| formula | symmetry | system | measured | functional | remark | result |
|---|---|---|---|---|---|---|
| Li$_{2}$GeO$_{3}$ | Cmc2$_{1}$ | -1.6% biaxial strain parallel to (001) | - | DFT (PBEsol) | - | elastic strain energy 2.466 meV/atom; ⟨σ$_{∥}$⟩ (tension positive) -2.304 GPa |
| β1-Ni$_{3}$Si | - | - | - | revPBE | - | mean carrier speed at the Fermi energy 1.619 10⁵ m/s |
| Co2AgCu | P2/m | - | - | PET-OMat-S (machine-learned potential) | - | Voigt–Reuss–Hill shear modulus 55.45 GPa; Young's modulus (Voigt–Reuss–Hill average) 147.7 GPa; Poisson's ratio from the Hill-averaged bulk and shear moduli 0.331; polycrystalline P-wave velocity 4.865 km s⁻¹; transverse sound velocity v$_{t}$ of the polycrystalline aggregate 2.443 km s⁻¹; θ$_{D}$ from the mean sound velocity 347.6 K |
| Ir-Cu-Al compound IrCu$_{2}$Al$_{3}$ | Cmmm | +3.6% biaxial strain parallel to (001) | - | r2SCAN meta-GGA | - | unit-cell edge length a 4.350 angstrom; b lattice parameter 13.01 angstrom; length of lattice vector c 2.874 angstrom; density ρ 8.175 g/cm³; avg. NN distance r$_{NN}$ 2.590 angstrom; minimum distance from Al to its nearest neighbors 2.581 angstrom |
| CdZn4SSe4 | Imm2 | +3.6% shear strain between [001] and [100] | - | DFT (PBE) | - | calculated energy band gap 1.14 eV |
| ErCoCuB2 | I-4m2 | - | - | MACE-MPA-0 (machine-learned potential) | - | elastic constant C$_{44}$ 90.15 GPa; Poisson's ratio from the Hill-averaged bulk and shear moduli 0.261; polycrystalline P-wave velocity 5.444 km s⁻¹; transverse sound velocity v$_{t}$ of the polycrystalline aggregate 3.095 km s⁻¹; θ$_{D}$ from the mean sound velocity 457.4 K |
| IrCoGeSi | P2$_{1}$ | ε_[001] = -1%, uniaxial | - | DFT-LDA | - | calculated energy band gap 0.00 eV |
| Ta-W-Mo compound TaWMo$_{2}$ | P2/m | +2% biaxial strain parallel to (001) | - | DFT (PBE) | - | d$_{max}$ from W to its first coordination shell 2.842 angstrom; perpendicular strain ε$_{⊥}$ along the (001) normal -1.737 % |
| Hf$_{2}$Zr$_{5}$CN$_{6}$ | Cm | +1.2% biaxial strain parallel to (001) | - | DFT (PBE) | - | electronic DOS in a window of about ±0.4 eV centered on the Fermi energy 0.293 states/eV per atom |
| Cd3Se2Te | P3m1 | +1% biaxial strain in the (0001) plane | - | DFT-LDA | - | elastic strain energy 1.505 meV/atom; ⟨σ$_{∥}$⟩ (tension positive) 0.816 GPa |
| Co-Al compound CoAl$_{2}$ | P-3m1 | ferromagnetic | - | DFT (PBEsol) | - | electronic DOS in a window of about ±0.4 eV centered on the Fermi energy 0.625 states/eV per atom; degree of spin polarisation around E$_{F}$ -8.41 %; largest local spin magnetic moment μ$_{spin}$ 0.395 μ_B |
| CsRbI2 | P4/mmm | - | - | GW (G0W0@PBE) | - | calculated energy band gap 5.35 eV |
| Y-Ir compound YIr | Pm-3m | in the unit cell of LuIr | - | SevenNet-0 (machine-learned potential) | - | incompressibility 178 GPa |
| cubic perovskite SrNbO$_{3}$ | - | - | SrNbO3 (Pnma): volume = 13.07 Å³/atom (diffraction) | MACE-MPA-0 (machine-learned potential) | - | average volume per atom 13.6 A^3/atom |
| HfTiN$_{2}$ (hafnium titanium nitride) | P4/mmm | ε_[110] = -1.6%, uniaxial | - | PET-OMat-S (machine-learned potential) | - | elastic strain energy 4.272 meV/atom; uniaxial stress σ (positive in tension) -8.169 GPa |
| Pb8S6SeTe | R-3m | - | - | DFT (PBE) | doubtful | directionally averaged hole effective mass (harmonic mean) 0.148 m_e |
| Ca$_{2}$SnZrO$_{6}$ (calcium tin zirconium oxide) | Fm-3m | under an applied pressure of 10 GPa | - | PET-MAD-S 1.6+D3(BJ) (machine-learned potential) | - | lowest optical-branch frequency at the BZ center (negative for an imaginary mode) -265.5 cm⁻¹ |
| SiGe$_{5}$P$_{8}$ | Pm | - | - | PET-OMat-S (machine-learned potential) | - | lowest optical-branch frequency at the BZ center (negative for an imaginary mode) -136.7 cm⁻¹ |
| ZrTa$_{3}$Nb$_{4}$N$_{8}$ (zirconium tantalum niobium nitride) | P3m1 | -0.5% biaxial strain parallel to (0001) | - | r2SCAN meta-GGA | - | calculated energy band gap 0.00 eV |
| ScAlAs$_{2}$ (scandium aluminum arsenide) | P3m1 | - | - | DFT (PBE) | - | average electron effective mass 0.74 m_e |
| CaAl$_{2}$HfO$_{6}$ (calcium aluminum hafnium oxide) | Imm2 | - | - | DFT (PBE) | - | calculated min. direct gap 4.179 eV |
| CrI$_{2}$ (chromium iodide) | P2$_{1}$ | +4.5% biaxial strain parallel to (010) | unstrained CrI2 (Cmc21): volume = 33.43 Å³/atom (diffraction) | PBE+D3(BJ) | - | average volume per atom 33.2 A^3/atom |
| altaite (PbTe) | - | ε_[001] = -2.4%, uniaxial | unstrained PbTe (rocksalt, Fm-3m): smallest direct gap = 0.32 eV (300 K) | GW (G0W0@PBE) | - | calculated min. direct gap 0.962 eV |
| CoNiSi4 | R-3m | -0.75% uniaxial strain along [11-20] | - | DFT (PBE) | - | DOS at the Fermi level 0.194 states/eV per atom; elastic strain energy 0.465 meV/atom; uniaxial stress σ (positive in tension) -1.574 GPa |